First-principles data

Crystal & Symmetry & System & Functional & Remark & Result & experimental value \\
\hline
orthorhombic Sc$_{5}$Rh$_{6}$Ga & Immm & (001) facet, 13.3-Å-thick slab & HSE06 & - & WF 3.96 eV & - \\
RhNi & I41/amd & (100) surface, 5.4 Å film & mBEEF & doubtful: it includes the strain energy of another functional's geometry & specific surface energy 2.21 J/m^2 & - \\
Ru4CuAl5 & P4/mmm & - & LDA & doubtful: it includes the strain energy of another functional's geometry & ΔH$_{f}$ -0.58 eV atom⁻¹ & - \\
monoclinic SrCa$_{2}$Ag$_{9}$ & C2/m & - & optB88-vdW & - & D(E) averaged from about 0.4 eV below to about 0.4 eV above E$_{F}$ 0.419 states/eV per atom & - \\
SrCa5S6 & C2/m & Sb substituting for S (site 1 of 2), 1 in 18 & HSE06 & - & substitutional energy 4.42 eV & - \\
tetragonal TiTa$_{2}$Mo$_{3}$ & P4/mmm & (110) facet, 4.5-Å-thick slab & r²SCAN & - & WF 4.60 eV & - \\
tetragonal CsRbCaCl$_{4}$ & I4mm & - & PET-MAD-S 1.6 (machine-learned potential) & - & G$_{VRH}$ 8.97 GPa; Hill Young's modulus E$_{H}$ 23.31 GPa; elastic stiffness coefficient c$_{11}$ 46.36 GPa; elastic stiffness coefficient c$_{12}$ 5.67 GPa; elastic stiffness coefficient c$_{13}$ 8.66 GPa; elastic stiffness coefficient c$_{33}$ 36.53 GPa & - \\
tetragonal Co$_{3}$Cu$_{4}$ & I4mm & (100) facet, 5.0-Å-thick slab & r²SCAN & doubtful: the cells may differ in a second way, such as a distortion that only some of them made, so their differences needn't come from the stated change & D(E) averaged from about 0.2 eV below to about 0.2 eV above E$_{F}$ 0.589 states/eV per atom; spin polarisation in the vicinity of the Fermi level -41.86 % & - \\
hexagonal AmCl$_{3}$ (americium(III) chloride) & P6$_{3}$/m & - & r²SCAN & doubtful & spin polarisation in the vicinity of the Fermi level 100 % & - \\
trigonal Hf$_{3}$Co$_{2}$Ga$_{4}$ & P3 & neutral Ga antisite on the Hf site, 27-atom supercell & r²SCAN & - & mean outward relaxation of the nearest neighbours around the defect -0.013 Å; largest displacement of a host atom 0.112 Å & - \\
hexagonal Pd$_{5}$Zn & P$\bar{6}$2m & (10$\bar{1}$0) facet, 16.3-Å-thick slab & MS-B86bl & - & D(E) averaged from about 0.2 eV below to about 0.2 eV above E$_{F}$ 1.557 states/eV per atom & - \\
monoclinic LaScNiS$_{3}$ & P2$_{1}$/m & - & HSE06 & - & theoretical E$_{g}$ 0.00 eV & - \\
TiGeO$_{4}$ & - & (100) film, around 9 Å in thickness, indices relative to the ordered structure's axes & PBEsol & - & theoretical minimum vertical band gap 2.739 eV & - \\
hexagonal Mg$_{3}$Y$_{3}$Pt$_{2}$Al & P$\bar{6}$2m & - & r²SCAN & - & cell volume per atom 22.0 Å^3/atom & - \\
orthorhombic V$_{11}$Pt & Immm & - & r²SCAN & - & cell volume per atom 13.3 Å^3/atom & - \\
Cu3Au-type MnNi$_{3}$ & - & Ge incorporated on the Ni sublattice, 1 of 24 replaced & PBEsol & - & D(E) averaged from about 0.4 eV below to about 0.4 eV above E$_{F}$ 1.002 states/eV per atom; spin polarisation in the vicinity of the Fermi level 21.88 %; maximum atom-resolved spin moment 3.114 μ_B & - \\
Sc3Cu2Zn3 & P-62m & neutral Zn vacancy, 24-atom cell & LDA & - & D(E) averaged from about 0.4 eV below to about 0.4 eV above E$_{F}$ 0.823 states/eV per atom & - \\
Sr2Nb2O7 & C2/m & - & r2SCAN+D3(BJ) & - & cell volume per atom 17.7 Å^3/atom & Sr2Nb2O7 (Cmc21): volume 13.58 Å³/atom (diffraction) \\
tetragonal Mg$_{5}$AgIn$_{4}$ & P4/mmm & - & HSE06 & doubtful: it includes the strain energy of another functional's geometry & ΔH$_{f}$ -0.14 eV atom⁻¹ & - \\
trigonal Al$_{4}$N$_{3}$P & P3m1 & Te incorporated on the P sublattice, 1 of 4 replaced & r²SCAN & - & substitutional energy 2.47 eV & - \\
Fe2CoPt3Ni2 & Pmmm & Mn substituting for Fe, 1 in 8 & SOGGA & doubtful: it includes the strain energy of another functional's geometry & substitutional energy -0.17 eV & - \\
MgYAlGe2 & P3m1 & (11-20) surface, 6.4 Å film & r²SCAN & - & ⟨d$_{NN}$⟩ 2.633 Å; slab thickness d between the centres of the outermost atoms 4.857 Å; min. internuclear distance 2.517 Å & - \\
orthorhombic Mo$_{5}$CrC$_{6}$ & Imm2 & P incorporated on the C sublattice (next to 1 Cr and 5 Mo), 1 of 12 replaced & PBEsol & - & D(E) averaged from about 0.4 eV below to about 0.4 eV above E$_{F}$ 0.269 states/eV per atom & - \\
orthorhombic Ba$_{2}$Pb & Pnma & - & N12-SX & - & theoretical minimum vertical band gap 0.245 eV & - \\